crystal; space group; system; expt.; theory; V/N [Å^3/atom]
tetragonal CuIr₂Zr; No. 123; -; -; r2SCAN+rVV10; 14.9
monoclinic Ga₃InAsSb₃; No. 8; -; -; DFT (LDA); 22.7
hexagonal CuAgCa₂As₂; No. 187; -; -; AM05; 20.7
tetragonal Pb₅SSe₃Te; No. 107; -2.25% uniaxial strain along [001]; -; hybrid DFT (HSE06); 29.7
rhombohedral LiNaRbAs; No. 160; -; -; hybrid DFT (HSE06); 30.5
trigonal SrNa₂S₂; No. 164; -; -; WC; 24.5
pyrite-type ruthenia; -; -; RuO2 (P42/mnm): volume = 10.45 Å³/atom (diffraction); DFT (r2SCAN); 9.4
trigonal Ga₂ZnGeO₆; No. 164; -; -; rVV10; 11.6
hexagonal Ta₂SrPb₃O₉; No. 176; -; -; r2SCAN+rVV10; 15.8
rhombohedral Cd₆HgSeTe₆; No. 160; -; -; PET-OMat-S+D3(BJ) (machine-learned potential); 33.9
monoclinic Tl₂YLaS₄; No. 10; +2.4% biaxial strain in the (001) plane; -; MACE-MPA-0 (machine-learned potential); 29.1
monoclinic WMo₃SSe₇; No. 6; -; -; r2SCAN+rVV10; 20.3
ScCo2Sn; Fm-3m; +1.5% biaxial strain in the (001) plane; unstrained ScCo2Sn (Fm-3m): volume = 14.81 Å³/atom (diffraction); DFT (r2SCAN); 15.0
tetragonal AuNbTi; No. 129; at 4 GPa; -; r2SCAN+SOC; 16.8
cadmoselite (cadmium(II) selenide); -; -1% biaxial strain in the (11-20) plane; unstrained CdSe (P63mc): volume = 28.05 Å³/atom (diffraction); PBEsol+D3(BJ); 26.9
tetragonal AlGaNi₂; No. 123; -; -; MS-PBEl; 11.9
trigonal HfZr₂Pb₃O₉; No. 156; -; -; hybrid DFT (HSE06); 14.6
trigonal SrBaLi₂Sb₂; No. 164; -; -; hybrid DFT (HSE06); 29.8
tetragonal AlScN₂; No. 141; -4.5% biaxial strain in the (110) plane; -; mBEEF; 9.4
orthorhombic ZrSe₂ (zirconium(IV) selenide); No. 36; -; -; SevenNet-0+D3(BJ) (machine-learned potential); 24.3
rhombohedral ZrOHI; No. 166; at 8 GPa; -; rVV10; 14.8
monoclinic In₂Ag₂SeTe₃; No. 5; -; -; optPBE-vdW; 33.9
rutile vanadium(IV) oxide; No. 136; -; volume = 9.77 Å³/atom (diffraction); hybrid DFT (HSE06); 9.7
orthorhombic TlNa₄I₅; No. 71; -; -; rev-vdW-DF2; 35.4
orthorhombic Si₄GeSn₃; No. 25; -; -; rev-vdW-DF2; 26.0
tetragonal Al₆TiZr; No. 123; -; -; DFT-PBEsol; 16.1
ScNi4Ag; F-43m; -; -; DFT (r2SCAN); 12.9
rhombohedral Zn₃Mg₂S₄Te; No. 160; -1.5% biaxial strain in the (0001) plane; -; DFT (r2SCAN); 22.1
Nb2TaMo; Fm-3m; -; -; rSCAN; 17.2
orthorhombic AlPtLa₂; No. 38; -; -; DFT (r2SCAN); 27.1
tetragonal In₂CdGeAs₄; No. 121; -; -; DFT (r2SCAN); 26.9
Hf3TaN3; R3m; -; -; DFT (r2SCAN); 12.9